Within r2SCAN, a neutral vacant chromium site (site 3 of 5) in Cr5NbTa2N4 (P4mm) (periodic cell with 48 atoms) (remark: doubtful) is found to have a DOS within ~0.4 eV of EF of 0.321 states/eV per atom, a spin polarisation in the vicinity of the Fermi level of -29.79 %, a total magnetization of the cell of 10.7 Bohr magnetons and a largest atomic spin magnetic moment of 2.702 Bohr magnetons.

Hf2MgO5(001) surface (Cmcm) (10.4 Å thick) was studied in r2SCAN, where its calculated bandgap equals 4.2 eV.

Within r2SCAN, Bi substituting for Pb in α-PbO2 (Pbcn) (1 in 8) is found to have an energy of substitution of -0.5 eV.

Within GAM, the (11-20) surface of β-Nb2C (P-31m) (5.4 Å film) is found to have a work function of 3.4 eV.

Within PBEsol, Hg2As3Br(010) surface (C2/c) (9.3 Å thick) is found to have a work function of 5.2 eV.

A neutral vacant tellurium site (site 5 of 5) in Zr3SeTe5 (P3m1) (periodic cell with 36 atoms) was studied in rVV10, where its DOS within ~0.4 eV of EF equals 0.428 states/eV per atom.

Within HSE06, a nitrogen-for-oxygen substitution (site 3 of 4) in SrB4O7 (Pmn21) (1 in every 28 substituted) is found to have an energy of substitution of 5.3 eV.

Within r2SCAN, the (110) surface of PaO2 (Fm-3m) (9.5 Å film) is found to have an average nearest-neighbour interatomic distance of 2.280 Å, a film thickness (nucleus to nucleus) of 7.609 Å and a minimum distance between any two atoms of 2.211 Å.

Within LDA, the (010) surface of Cs2Se (Fdd2) (9.6 Å film) is found to have an electron affinity χ of 1.3 eV.

Within MACE-MPA-0 (machine-learned potential), LuGdO3(001) surface (Pnma) (11.2 Å thick) is found to have a surface energy σ of 1.4 J/m^2.

A palladium-for-ruthenium substitution in PtRu3 (P63/mmc) (1 in every 18 substituted) was studied in SevenNet-l3i5 (machine-learned potential), where its energy of substitution equals 0.4 eV.

A phosphorus-for-sulfur substitution in KHS (Cmcm) (1 in every 8 substituted) was studied in PET-OMat-S+D3(BJ) (machine-learned potential), where its energy of substitution equals 2.8 eV.

Sn2ZrS5Se (Cm) was studied in HSE06+D3, where its cell parameter a equals 13.86 Å, its b lattice parameter equals 3.668 Å, its c-axis length equals 8.905 Å, its mass per unit volume equals 4.348 g/cm³, its average nearest-neighbour interatomic distance equals 2.557 Å and its angle β between the conventional lattice vectors a and c equals 106.7 deg.

AgAs2(110) surface (P21/c) (11.9 Å thick) was studied in TASK, where its work function equals 4.9 eV.

Within r2SCAN, a phosphorus-for-arsenic substitution in skutterudite IrAs3 (1 in every 24 substituted) is found to have a cell parameter a of 8.495 Å, an avg. dopant–NN distance (4 neighbors) of 2.425 Å and a ΔV_atom/V_atom of -0.659 %.

Within SevenNet-0 (machine-learned potential), NiRu4(001) surface (Immm) (6.5 Å thick) is found to have a surface energy σ of 3.1 J/m^2.

Within B1WC, Pt2I3Br2Cl (P1) (remark: doubtful: it includes the strain energy of another functional's geometry) is found to have a formation energy referenced to the C2/c phases of PtI2Br and PtBrCl2 of 0.134 meV/atom.

Within TASK, a neutral vacant ruthenium site (site 2 of 3) in IrRu7Si8 (Fmmm) (periodic cell with 32 atoms) (remark: doubtful) is found to have a DOS within ~0.4 eV of EF of 0.153 states/eV per atom.

A rhenium-for-tantalum substitution (7-fold site) in Ta3B4 (Immm) (1 in every 15 substituted) was studied in PBEsol, where its energy of substitution equals 1.5 eV.

Within PBEsol, Cd4ZnS4Se (R3m) (remark: without LO-TO splitting) is found to have a top zone-centre optical mode of 318 cm^-1.

VTa4C4 (I4/m) was studied in PET-OMat-S (machine-learned potential), where its atomic volume equals 12 Å³/atom.

In experiments on the (001) surface of TaC (Fm-3m), the work function is 4.3 eV ((001) face, experiment quoted from Aizawa). The (001) surface of rock-salt TaC (Fm-3m) (8.9 Å film) was studied in r2SCAN, where its work function equals 3.5 eV.

A (110) film of SrCa4Mg (about 8 Å thick (on the ordered crystal's own axes), with La for the outermost Ca) was studied in PBEsol, where its work function equals 2.9 eV.

A neutral vacant tellurium site (site 2 of 4) in Cd2MgSeTe2 (Cm) (36-atom simulation cell, with respect to the elemental phases) was studied in HSE06, where its energy of formation equals 3.2 eV.